{"compound": "PbSiZr2", "space_group": "Pmn2_1", "method": "PET-MAD-S 1.6 (machine-learned potential)", "minimum optical phonon frequency ω_min at the Γ point (imaginary modes negative) [1/cm]": 54.74}
{"compound": "AgCrS2", "space_group": "R3m", "system": "biaxially strained by -4.5% in the (0001) plane", "method": "PBEsol", "lattice parameter a [angstrom]": 3.318, "unit-cell edge length c [angstrom]": 20.73, "ρ [g cm⁻³]": 5.643, "average nearest-neighbor distance [angstrom]": 2.347, "shortest bond length from S to its first coordination sphere [angstrom]": 2.316, "distance from sulfur to the furthest atom in its first coordination sphere [angstrom]": 2.651, "experiment": "unstrained AgCrS2 (R3m): a = 3.487 Å"}
{"compound": "As2K2S6Sn", "space_group": "P-3", "system": "-0.75% uniaxial strain parallel to [11-20]", "method": "PBEsol", "calculated lowest direct band-gap energy E_dir [eV]": 1.607}
{"compound": "CrO3V", "space_group": "R3c", "method": "PBE", "ρ [g cm⁻³]": 5.065, "average nearest-neighbor distance [angstrom]": 1.988, "lattice parameter a [angstrom]": 5.038, "unit-cell edge length c [angstrom]": 13.51, "average distance from the V site to its 6 nearest neighbors [angstrom]": 2.011}
{"compound": "LiNO3", "space_group": "R3m", "method": "PBE+D3(BJ)", "lattice parameter a [angstrom]": 4.981, "unit-cell edge length c [angstrom]": 7.893, "ρ [g cm⁻³]": 2.025, "average nearest-neighbor distance [angstrom]": 1.411, "experiment": "LiNO3 (R-3c): density = 2310 kg/m³"}
{"compound": "Mo2SSe7W2", "space_group": "Cm", "system": "biaxially strained by +0.75% in the (100) plane", "method": "GFN1-xTB (tight binding)", "directionally averaged hole effective mass (harmonic mean) [m₀]": 0.637, "energy relative to the unstrained structure [meV atom⁻¹]": 1.187, "avg. in-plane stress (+ = tension) [GPa]": 1.315}
{"compound": "CdO2Sr", "space_group": "P4/mmm", "method": "PBEsol", "volume [Å³/atom]": 14.9}
{"compound": "ordered Sn0.5Si0.5C", "space_group": "R3m", "method": "PBEsol", "K0 [GPa]": 169}
{"compound": "GeMg2O6Ti", "space_group": "R3", "system": "5 GPa", "method": "PBEsol", "directionally averaged hole effective mass (harmonic mean) [m₀]": 1.531}
{"compound": "As5In6P", "space_group": "P3m1", "system": "biaxially strained by -1.2% in the (0001) plane", "method": "PET-OMAD-S (machine-learned potential)", "remark": "without LO-TO splitting", "highest phonon wavenumber at q = 0 (without LO–TO splitting) [1/cm]": 315}
{"compound": "N5NbTi3Zr", "space_group": "I4mm", "system": "biaxially strained by +1.5% in the (001) plane", "method": "PW91", "calculated Eg [eV]": 0.00}
{"compound": "Br4CaZn", "space_group": "P2/m", "method": "rev-vdW-DF2", "ρ [g cm⁻³]": 4.103, "average nearest-neighbor distance [angstrom]": 2.708, "lattice parameter a [angstrom]": 6.263, "b lattice parameter [angstrom]": 3.953, "unit-cell edge length c [angstrom]": 6.950, "β (conventional cell) [deg]": 90.38}
{"compound": "GeSe", "system": "two-dimensional crystal, -1.5% in-plane biaxial strain", "method": "PBEsol", "minimum optical phonon frequency ω_min at the Γ point (imaginary modes negative) [1/cm]": 70.61}
{"compound": "Ba2O9SrTi3", "space_group": "Pmm2", "system": "-1% uniaxial strain parallel to [100]", "method": "r²SCAN", "energy relative to the unstrained structure [meV atom⁻¹]": 1.028, "uniaxial stress (+ tensile, − compressive) [GPa]": -2.528}
{"compound": "wurtzite MgO", "space_group": "P6_3mc", "method": "GW (G0W0 from PBE)", "calculated lowest direct band-gap energy E_dir [eV]": 5.718, "experiment": "MgO (Fm-3m): band gap = 7.83 eV"}
{"compound": "Hg4SSeTe2", "space_group": "P3m1", "method": "PET-OMAD-S (machine-learned potential)", "elastic stiffness coefficient c44 [GPa]": 10.16, "isotropic Poisson ratio (VRH)": 0.378, "polycrystalline longitudinal elastic wave velocity vl [km/s]": 2.780, "transverse sound velocity vt of the polycrystalline aggregate [km/s]": 1.232, "θD from elastic constants [K]": 132.2}
{"compound": "fcc Cd", "system": "8 GPa", "method": "rSCAN", "volume [Å³/atom]": 19.5, "experiment": "Cd (P63/mmc) at ambient pressure: volume = 21.59 Å³/atom (diffraction)"}
{"compound": "TaVSe5", "space_group": "Pm", "system": "at 2 GPa", "method": "PBEsol", "distance from selenium to the furthest atom in its first coordination sphere [angstrom]": 2.499, "volume change [%]": -8.757}
{"compound": "ZnCl2", "space_group": "P42/mnm", "method": "PBE", "volume [Å³/atom]": 22.7, "experiment": "ZnCl2 (P21/c): volume = 25.33 Å³/atom (diffraction)"}
{"compound": "MoNi2Si6", "space_group": "P-3m1", "system": "5 GPa", "method": "PBE", "volume [Å³/atom]": 13.8}
{"compound": "MoNbS4", "space_group": "Pm", "method": "optB88-vdW", "mean density of states in a window of roughly ±0.2 eV centred on EF [states/eV per atom]": 0.508}
{"compound": "CuTa", "space_group": "Pm-3m", "method": "EAM (force field)", "remark": "without LO-TO splitting", "highest phonon wavenumber at q = 0 (without LO–TO splitting) [1/cm]": 215}
{"compound": "B2LiNaO4", "space_group": "I-4", "system": "1.5 GPa", "method": "PBE", "electron effective mass m* [m₀]": 0.65}
{"compound": "GeO2", "space_group": "I4_1/amd", "method": "GW (G0W0 from PBE)", "calculated lowest direct band-gap energy E_dir [eV]": 5.160, "experiment": "GeO2 (rutile, P42/mnm): band gap = 4.68 eV"}